1. InBNP (space group P-6m2): LDA lowest zone-center optical phonon frequency (negative if imaginary) -104.4 cm⁻¹
2. Na6PbWO8 (space group P2): PET-OMat-S (machine-learned potential) volume per atom 13.2 A^3/atom
3. Ta3NbO10 (space group Pm, No. 6), under uniaxial strain of -1% in the [010] direction: PBE theoretical minimum direct band gap 2.672 eV
4. Pb2SbBr (space group P3m1): PBE0@PBE theoretical minimum direct band gap 1.325 eV
5. BiGa2N3 (space group Cm, No. 8), lattice parameters set to InGa2N3 values: PBEsol average nearest-neighbor distance 1.949 Å, Bi-site bond length averaged over the 4 nearest neighbours 2.263 Å
6. 9R-BaMnO3 (space group R-3m): PBEsol (remark: not the ground state) heat of formation -2.36 eV atom⁻¹
7. HfZr3O8 (space group C2/c, No. 15): PBEsol (remark: doubtful) reciprocal of the direction-averaged inverse hole effective mass 1.676 m0
8. YScInN3 (space group P3m1, No. 156): PET-OMAD-S (machine-learned potential) elastic constant C44 80.37 GPa, VRH Poisson's ratio 0.266, isotropic aggregate VP 6.943 km/s, speed of sound (shear waves, polycrystal) 3.921 km/s, θD from elastic constants 557.5 K
9. Zn3S2Se (space group I-4m2, No. 119): PBEsol volume per atom 20.2 A^3/atom
10. MnFeCo2Ni4 (space group Pmm2, No. 25): MEAM (force field) lowest zone-center optical phonon frequency (negative if imaginary) 137.6 cm⁻¹
11. trigonal Te (space group P3221, No. 154), under uniaxial strain of +1.6% in the [11-20] direction: PBEsol+D3 volume per atom 31.3 A^3/atom; vs observed: unstrained Te (P3121): volume 33.99 Å³/atom (diffraction)
12. Si6CGe5 (space group P3m1, No. 156), under biaxial strain of -3% in the (0001) plane: PBEsol volume per atom 18.7 A^3/atom